Computed values

[LDA] In4GeTe7 in No. 164: density of electronic states g(E) within roughly 0.4 eV on either side of the Fermi level = 0.408 states/eV per atom
[PBE+D3(BJ)] AlB5P6 in No. 38, at 2 gigapascals: density of electronic states g(E) within roughly 0.4 eV on either side of the Fermi level = 0.081 states/eV per atom
[PBE+D3(BJ)] TaNb3Se8 in P3m1 (remark: doubtful): density of electronic states g(E) within roughly 0.4 eV on either side of the Fermi level = 0.692 states/eV per atom
[LDA] HfTiTa2Nb2C6 in P3m1, -1.2% uniaxial strain along [0001]: density of electronic states g(E) within roughly 0.4 eV on either side of the Fermi level = 0.303 states/eV per atom, E_strained − E_unstrained = 2.250 meV per atom, longitudinal stress in uniaxial tension (+) or compression (−) = -5.671 GPa
[PBEsol] tantalum cobalt phosphide Ta2Co12P7 in No. 174: density of electronic states g(E) within roughly 0.4 eV on either side of the Fermi level = 0.856 states/eV per atom, maximum spin magnetic moment on a single atom = 0.498 μB
[r²SCAN+D3(BJ)-ATM] Re2Ta2S5Te3 in No. 8: density of electronic states g(E) within roughly 0.4 eV on either side of the Fermi level = 0.193 states/eV per atom
[PBE] MnPbO3 in R3c (remark: not the ground state): density of electronic states g(E) within roughly 0.4 eV on either side of the Fermi level = 0.282 states/eV per atom, spin polarization near E_F = 86.11 %, maximum spin magnetic moment on a single atom = 2.870 μB
[r2SCAN] vanadium tantalum oxide VTaO4 in No. 119, nonmagnetic calculation: density of electronic states g(E) within roughly 0.4 eV on either side of the Fermi level = 0.492 states/eV per atom
[PBE+D3(BJ)] LaIBr in No. 164, P-3m1-ordered, unlike-pair fraction 25% (remark: doubtful): density of electronic states g(E) within roughly 0.4 eV on either side of the Fermi level = 0.876 states/eV per atom
[optB88-vdW] Mo3WSTe7 in No. 6: density of electronic states g(E) within roughly 0.4 eV on either side of the Fermi level = 0.337 states/eV per atom
[PBEsol] Ti2Ni2GeSi in P21/m, +1% biaxial strain in the (010) plane, other dimensions held (remark: doubtful: the average over energy may be far from the value at the Fermi level itself, and can even change the other way): density of electronic states g(E) within roughly 0.4 eV on either side of the Fermi level = 0.553 states/eV per atom
[rev-vdW-DF2] Cd8S2Se5Te in No. 6: density of electronic states g(E) within roughly 0.4 eV on either side of the Fermi level = 0.161 states/eV per atom
[vdW-DF-cx] hafnium vanadium nitride HfVN2 in No. 156: density of electronic states g(E) within roughly 0.4 eV on either side of the Fermi level = 0.563 states/eV per atom
[AM05] W2Al intermetallic in No. 136: density of electronic states g(E) within roughly 0.4 eV on either side of the Fermi level = 0.531 states/eV per atom
[PBE] Hf2CN in No. 12, ε_[100] = -2%, uniaxial: density of electronic states g(E) within roughly 0.4 eV on either side of the Fermi level = 0.199 states/eV per atom
[PBEsol] Sn7Se6Te in No. 12, at the lattice parameters of Ge7Se6Te: density of electronic states g(E) within roughly 0.4 eV on either side of the Fermi level = 0.165 states/eV per atom
[LDA] molybdenum telluride MoTe2 in No. 11, (001)-plane biaxial strain: +4.5%, cell clamped out of plane: density of electronic states g(E) within roughly 0.4 eV on either side of the Fermi level = 0.450 states/eV per atom
[PBE] cadmium sulfide CdS in No. 187: density of electronic states g(E) within roughly 0.4 eV on either side of the Fermi level = 0.188 states/eV per atom
[LAK] V2H in I41/amd, -1% biaxial strain in the (001) plane: density of electronic states g(E) within roughly 0.4 eV on either side of the Fermi level = 0.641 states/eV per atom
[PBEsol] B3AlN3As in No. 156: density of electronic states g(E) within roughly 0.4 eV on either side of the Fermi level = 0.099 states/eV per atom
[PBEsol] RuCuAl2 intermetallic in No. 38, biaxially strained by -3% in the (001) plane: density of electronic states g(E) within roughly 0.4 eV on either side of the Fermi level = 0.334 states/eV per atom, E_strained − E_unstrained = 16.43 meV per atom, average in-plane stress (tensile positive) = -6.561 GPa
[PBE] TaCrAl10 intermetallic in No. 149 (remark: doubtful): density of electronic states g(E) within roughly 0.4 eV on either side of the Fermi level = 0.360 states/eV per atom
[LDA] molybdenum nickel phosphide Mo2Ni3P in No. 194, biaxially strained by -0.75% in the (10-10) plane: density of electronic states g(E) within roughly 0.4 eV on either side of the Fermi level = 0.836 states/eV per atom
[LDA] Hf4CN3 in No. 12, initial symmetry C2/m, configuration 1: density of electronic states g(E) within roughly 0.4 eV on either side of the Fermi level = 0.255 states/eV per atom
[r2SCAN] CrWN2 in P63/mmc (remark: doubtful): density of electronic states g(E) within roughly 0.4 eV on either side of the Fermi level = 0.585 states/eV per atom
[RPBE] ordered Hf0.5Zr0.5C in No. 227: density of electronic states g(E) within roughly 0.4 eV on either side of the Fermi level = 0.152 states/eV per atom
[r2SCAN] vanadium tantalum carbide VTaC2 in No. 174, biaxially strained by -2.4% in the (11-20) plane (remark: doubtful: the average over energy may be far from the value at the Fermi level itself, and can even change the other way): density of electronic states g(E) within roughly 0.4 eV on either side of the Fermi level = 0.492 states/eV per atom
[LDA] hafnium niobium titanium oxide HfNb2TiO8 in No. 35 (remark: doubtful): density of electronic states g(E) within roughly 0.4 eV on either side of the Fermi level = 0.536 states/eV per atom
[PBEsol] lithium zinc carbide LiZnC12 in No. 191, biaxially strained by -0.8% in the (11-20) plane: density of electronic states g(E) within roughly 0.4 eV on either side of the Fermi level = 0.134 states/eV per atom
[LDA] FeSb2O4 in No. 135: density of electronic states g(E) within roughly 0.4 eV on either side of the Fermi level = 0.431 states/eV per atom, spin polarization near E_F = -89.49 %, maximum spin magnetic moment on a single atom = 3.369 μB [expt.: ordered moment 3.8 μB (for Fe, 4.2 K, neutron powder diffraction)]
[PBEsol] MoW3GeSi7 in No. 6: density of electronic states g(E) within roughly 0.4 eV on either side of the Fermi level = 0.143 states/eV per atom
[PBEsol] Ag3Co3Sn2 intermetallic in No. 160, (10-10)-layered antiferromagnetic order: density of electronic states g(E) within roughly 0.4 eV on either side of the Fermi level = 0.924 states/eV per atom, maximum spin magnetic moment on a single atom = 1.397 μB